M'-type yttrium tantalate, uniaxial strain ε = +1% along [010] by PBE → computed E_g 4.06 eV; vs measured: YTaO4 (P2/c): optical gap = 5.1 eV (at an unstated temperature, from absorption and luminescence, on a powder)